Calculated properties

Within DFT (PBE), rutile-type VF2 (+1% biaxial strain in the (001) plane, other dimensions held) is found to have a mean distance to the nearest neighbour of 2.112 Å, a shortest distance from F to its first shell of neighbours of 2.112 Å and a longest distance from F to its first shell of neighbours of 2.118 Å.
Within DFT-LDA, Hf2ZrCN2 (Imm2) (+2% biaxial strain in the (001) plane, other dimensions held) is found to have a mean distance to the nearest neighbour of 2.266 Å, a shortest distance from Zr to its first shell of neighbours of 2.297 Å and a longest distance from Zr to its first shell of neighbours of 2.334 Å.
HfGe2Si3N8 (Pm) (+1.6% biaxial strain in the (100) plane) was studied in DFT (PBEsol) (remark: doubtful), where its hole mass (harmonic mean over directions) equals 1.608 m_e.
Within rev-vdW-DF2, Zn3GeO4 (R3m) is found to have a volume of 13 Å³ per atom.
SnSiGe2 (P3m1) (+3% biaxial strain in the (0001) plane, other dimensions held) was studied in DFT-LDA, where its mean distance to the nearest neighbour equals 2.515 Å, its shortest distance from Si to its first shell of neighbours equals 2.521 Å and its longest distance from Si to its first shell of neighbours equals 2.609 Å.
Within PET-OMat-S (machine-learned potential), Ba2Ag2CTe (P-6m2) is found to have an energy of formation of 0.0 eV per atom.
2H-WSe2 (-1.2% biaxial strain in the (0001) plane) was studied in r2SCAN+D3(BJ)-ATM, where its volume equals 20 Å³ per atom. Measurements on unstrained WSe2 (P63/mmc) find a volume of 20.26 Å³/atom (diffraction).
Within DFT (PBE), RuPtPdNi (Pmmm) (on the lattice of FePtPdNi) is found to have a density of states within about 0.2 eV of the Fermi level of 1.520 states/eV per atom and a largest spin moment on one atom of 0.000 μB.
L12 VRh3 (+0.8% uniaxial strain along [001]) was studied in DFT-LDA, where its volume equals 13 Å³ per atom. As measured, unstrained VRh3 (Pm-3m) has a volume of 13.66 Å³/atom (diffraction).
Within r2SCAN meta-GGA, BIBO (BiB3O6) (-2.4% uniaxial strain along [001]) is found to have a volume of 11 Å³ per atom. In experiments on unstrained BiB3O6 (C2), the volume is 11.13 Å³/atom (diffraction).
SrPbSbI (Pmm2) (on the lattice of SrPbAsI) was studied in PBE+D3(BJ), where its mean electron mass equals 0.78 electron masses.
ZrSiC2 (Cm) (at 1.5 GPa) was studied in HSE06@PBE, where its computed band gap equals 0.9 eV.
InTlNSb (P3m1) was studied in DFT (PBEsol), where its volume equals 23 Å³ per atom.
Within DFT (PBE), LaLuO3 (P3m1) (+0.8% uniaxial strain along [0001]) is found to have a lattice constant a of 3.757 Å, a lattice constant c of 6.044 Å, a density of 8.131 g/cm³, a longest distance from O to its first shell of neighbours of 3.136 Å and a mean transverse strain of -0.174 %.
Within DFT (PBEsol), BaSrMn2O6 (P63/mmc) (+3% biaxial strain in the (0001) plane) (remark: not the ground state) is found to have a volume of 13 Å³ per atom.
Ga2AlNAs2 (Imm2) was studied in DFT (PBEsol), where its density equals 5.081 g/cm³, its mean distance to the nearest neighbour equals 2.214 Å, its lattice constant a equals 3.704 Å, its lattice constant b equals 3.780 Å, its lattice constant c equals 15.42 Å and its mean distance from the As site to its 4 nearest neighbours equals 2.392 Å.
Within DFT (PBE), Hf2ZrTiO8 (Cm) (-1.5% uniaxial strain along [001]) is found to have a computed band gap of 3.0 eV.
Within SevenNet-l3i5 (machine-learned potential), PdCuPtSn (F-43m) is found to have an elastic constant C11 of 113.5 GPa, an elastic constant C12 of 157.3 GPa and an elastic constant C44 of 48.57 GPa.
La2Au4AgPb (R-3m) was studied in MACE-MPA-0 (machine-learned potential), where its lowest optical phonon at the zone centre (negative if imaginary) equals 27.09 cm⁻¹.
Within DFT (PBE), CoNiAl (Cm) (-1% biaxial strain in the (001) plane) is found to have a lattice constant a of 12.23 Å, a lattice constant b of 2.756 Å, a lattice constant c of 4.109 Å, a density of 6.941 g/cm³, a mean distance to the nearest neighbour of 2.418 Å and a shortest distance from Co to its first shell of neighbours of 2.389 Å.
Within r2SCAN meta-GGA, Li2AuGa (F-43m) is found to have a lowest optical phonon at the zone centre (negative if imaginary) of 129.2 cm⁻¹.
Within DFT-LDA, Ca2VN3 (C2/c) is found to have a computed smallest direct gap of 1.778 eV.
BiP (R3m) was studied in PET-OMAD-S (machine-learned potential), where its volume equals 25 Å³ per atom.
Within DFT (PBEsol), PO2 (Fm-3m) is found to have a volume of 9 Å³ per atom.